With WC, we obtain for RuRh4Al5 (P4/mmm, No. 123) (remark: doubtful: it includes the strain energy of another functional's geometry) a formation energy of -1.02 eV/atom. With r2SCAN+rVV10, we obtain for CaSnO3 (R-3, No. 148) a volume of 13.2 Å³/atom. When it is measured, the volume is 13.29 Å³/atom (diffraction). With r2SCAN+D3(BJ), we obtain for HfH2SeS (C2/m) a mean electron effective mass of 0.54 m_e. With HSE06 hybrid DFT, we obtain for A15 Nb3Ir ((001) biaxial strain, ε = +1%) a density of states within about 0.2 eV of the Fermi level of 0.394 states/eV per atom, an energy relative to the unstrained cell of 5.464 meV/atom and a mean in-plane stress, positive in tension of 5.125 GPa. With HSEsol, we obtain for 10H-SiC (P3m1) (at 4 GPa) a theoretical smallest direct gap of 4.083 eV. In experiments on SiC (3C, F-43m) at ambient pressure, the smallest direct gap is 6.0 eV (298 K). With DFT (PBEsol), we obtain for K2CsOBr (P4/mmm, No. 123) a mean electron effective mass of 0.33 m_e. Calculations on Sr3Ca3Pt3Ag2Au (C2, No. 5) with SevenNet-0 (machine-learned potential) yield a bulk modulus of 47 GPa. With mBEEF, we obtain for TiVSn2O8 (Immm, No. 71) (remark: doubtful) a hole mass (harmonic mean over directions) of 3.125 m_e. Calculations on ScAl2CNO (R-3m, No. 166) with r2SCAN+rVV10 yield a hole mass (harmonic mean over directions) of 0.430 m_e. With PET-OMat-S (machine-learned potential), we obtain for ordered TaAs0.4P0.6 (P-6m2, No. 187) (remark: without LO-TO splitting) a highest zone-center phonon frequency of 395 cm-1. With r2SCAN meta-GGA, we obtain for Co5AlIn2 (I4/mmm) a net magnetic moment of 0.76 μB/atom. With GW (G0W0 from r2SCAN), we obtain for TaOCl2Br (C2/m) a theoretical smallest direct gap of 4.887 eV.